Simulation summary

L10 CuNi, uniaxial [100] strain of +2% by MEAM (force field) => V/N 11.4 Å³/atom
titanium dioxide(B) in C2/m, No. 12, +2.4% isotropic strain within the (001) plane by PET-OMat-S (machine-learned potential) => V/N 12.6 Å³/atom [experiment: unstrained TiO2 (P42/mnm): volume 10.41 Å³/atom (diffraction)]
La3GeN3O2 in Fmm2, No. 42 by PBEsol => harmonic average of the effective mass of holes over crystal directions 1.099 m_e
Cr4S3Se3 in R3, -0.8% uniaxial strain along [0001] by LAK => largest single-site spin moment (m_max) 2.980 μB
KAuFeF5 in Imma by PBE+U => largest single-site spin moment (m_max) 4.380 μB
A15 Nb3Pt, uniaxially strained by +2% along [110], zero transverse strain by PET-OMat-S (machine-learned potential) => strain-induced change in total energy 6.508 meV/atom, σ_uniaxial (tensile > 0) 5.786 GPa
Zr2FeNi3 in R-3m, No. 166 by EAM (force field) => wavenumber of the lowest-lying optical phonon at the Brillouin zone centre (negative if imaginary) 119.5 1/cm
LuScTa2O8 in P2 by SevenNet-0 (machine-learned potential) (remark: without LO-TO splitting) => highest-frequency Γ mode without LO–TO splitting 785 1/cm
Ti3Ta2Nb3C4 in P3m1, No. 156, +3.6% isotropic strain within the (0001) plane by LDA => electronic density of states near the Fermi level (within about 0.4 eV) 0.791 states/eV per atom
Mo2PtCo in P3m1, No. 156 by r²SCAN => net spin moment 0.38 μB per atom
NbCoSn in F-43m by GW (G₀W₀@PBE) => calculated electronic band gap 0.91 eV
Fe3Ni2 in Fmmm by PBEsol => net spin moment 1.66 μB per atom [experiment: Fe0.6Ni0.4 (alloy, Fm-3m): saturation moment per atom 1.673 μB (5 K, SQUID magnetometry)]
La5YO9 in R3, No. 146, +1.2% isotropic strain within the (0001) plane by HSE06@PBE => calculated electronic band gap 5.56 eV
Sn2CGe in Pmn2_1, No. 31 by LDA => theoretical density 6.464 g/cm³, mean nearest-neighbour distance 2.274 Å, a-axis lattice constant 3.843 Å, b-axis lattice constant 7.908 Å, c 5.445 Å, mean distance between the Sn site and its first-shell neighbors 2.218 Å
InAlS3 in C2/m by MACE-MPA-0 (machine-learned potential) => Hill shear modulus 24.05 GPa, VRH-averaged elastic modulus E 63.74 GPa
BaPbZr2O6 in I4mm, No. 107 by LDA => calculated direct gap E_g,dir 3.298 eV